Simulation summary

## xenotime-type lutetium orthophosphate
DFT (PBEsol) results
E_form: -3.10 eV/atom
observed: formation enthalpy -1956 kJ/mol (powder, 298.15 K, oxide-melt solution calorimetry)

## A15 Ti3Ir in Pm-3n
DFT-LDA results
remark: doubtful: it includes the strain energy of another functional's geometry
E_form: -0.58 eV/atom

## ordered CaMg0.5Hg0.5Bi2 in No. 119
HSE06 hybrid DFT results
remark: doubtful: it includes the strain energy of another functional's geometry
E_form: -0.52 eV/atom

## Al3CoNi2 in No. 156
AM05 results
E_form: -0.20 eV/atom

## CuFeNi4 in Pmmm
MACE-MPA-0 (machine-learned potential) results
E_form: -0.01 eV/atom

## LaYSiN2O2 in P3m1
LAK results
E_form: -2.21 eV/atom

## TaMoN2 in Pmma
r2SCAN meta-GGA results
E_form: -0.77 eV/atom

## Co2In2PdPt in No. 156
DFT-LDA results
E_form: -0.05 eV/atom